S2 Se2 V1 Zr1 (Pm), uniaxial [001] strain of +2%, laterally clamped | PBE+D3(BJ) | magnetic moment 0.2 μB per atom
As4 K7 Mn1 (Pmn2_1) | DFT-PBE | magnetic moment 0.2 μB per atom
ordered FeS0.25Te0.75 (Pmm2) | DFT (r2SCAN) | magnetic moment 1.2 μB per atom
potassium hexafluorocobaltate(III) (Fm-3m), (001) in-plane biaxial strain of +1.5% | rSCAN | magnetic moment 0.4 μB per atom
Ag1 Ni1 O8 W2 (C2/c) | PBE+U | magnetic moment 0.2 μB per atom
Fe2 Hf2 In1 (P4/mbm) | DFT-PBE | magnetic moment 0.6 μB per atom
Co1 Mn2 Sn1 (F-43m) | DFT-PBE | magnetic moment 1.9 μB per atom; vs lab value: saturation moment per atom = 0.745 μB (polycrystal, 5 K, SQUID)
Ni1 Pd3 (C2/c) | LAK | magnetic moment 0.5 μB per atom
Co7 Mn1 (P4/mmm), ε_[100] = +1.5%, uniaxial | DFT-PBEsol | magnetic moment 1.4 μB per atom
Fe2 Gd1 Ge2 (I4/mmm) | DFT (r2SCAN) | magnetic moment 2.4 μB per atom
Nb2 S8 Ta1 V1 (Cmmm) | DFT-PBE | magnetic moment 0.1 μB per atom
CoNi2Mn (P2/m) | DFT (r2SCAN) | magnetic moment 1.6 μB per atom